Calculated properties

* Ag8Fe (I4/mmm): SevenNet-l3i5 (machine-learned potential) (remark: not the ground state) lowest zone-center optical phonon frequency (negative if imaginary) 81.83 1/cm
* C2H3P (Cmc2_1): LDA volume 11 Å^3/atom
* YGa (Cmcm), [100] axis strained uniaxially by +2%: r²SCAN a-axis lattice constant 4.425 Å, b-axis length 10.81 Å, unit-cell edge length c 4.035 Å, crystal density 5.460 g/cm³, mean NN distance 2.833 Å, minimum first-shell coordination distance d_min of Ga 2.597 Å [experimental value: YGa (Cmcm): a = 4.302, b = 10.86, c = 4.073 Å (on the paper's own axes)]
* MgTiIrAl (F-43m): PBEsol orientationally averaged effective hole mass (harmonic average) 0.835 m0, Voigt–Reuss–Hill shear modulus 76.45 GPa, Young's modulus (Voigt–Reuss–Hill average) 197.8 GPa, single-crystal elastic constant C11 209.1 GPa, single-crystal elastic constant C12 134.7 GPa
* Zn8S5Se2Te (P3m1): HSE06 a-axis lattice constant 3.949 Å, unit-cell edge length c 25.86 Å, crystal density 4.608 g/cm³, mean NN distance 2.386 Å
* TiPtAu (I4mm): SevenNet-0 (machine-learned potential) lowest zone-center optical phonon frequency (negative if imaginary) 68.97 1/cm
* Nb5CN4 (R-3m), pressurized to 5 GPa: r²SCAN volume 11 Å^3/atom
* K2PbSnGeTe4 (Cm): PET-MAD-S 1.6 (machine-learned potential) E_form -0.7 eV per atom
* FeNi7B4 (Cmm2), +3% shear strain between [001] and [010]: PBEsol density of states within about 0.4 eV of the Fermi energy 0.704 states/eV per atom, degree of spin polarisation around EF -10.83 %, maximum site-projected spin moment 1.624 Bohr magnetons, strain energy 2.571 meV/atom, shear stress component 3.216 GPa
* MoTiCSi (R3m), pressurized to 6 GPa: PBEsol volume 12 Å^3/atom
* UCoAl (P-62m): rMS-RPBEl net magnetization 0.4 μ_B/atom
* W2Mo5Co (Pmmm): PBEsol volume 15 Å^3/atom
* ordered SrS0.2Se0.8 (Immm): GLLB-SC calculated bandgap energy 4.5 eV
* Zn2SnPbAs2Sb2 (C2): r²SCAN density of states within about 0.4 eV of the Fermi energy 0.105 states/eV per atom
* TiNb2Ru4Al (R3m), R3m atomic arrangement with 50% mixed pairs: HSE06 (remark: doubtful: it includes the strain energy of another functional's geometry) energy per atom referenced to the R-3m-ordered phase with 100% unlike pairs 14.95 meV/atom
* NiTa2Ge2 (C2/m): PBEsol volume 15 Å^3/atom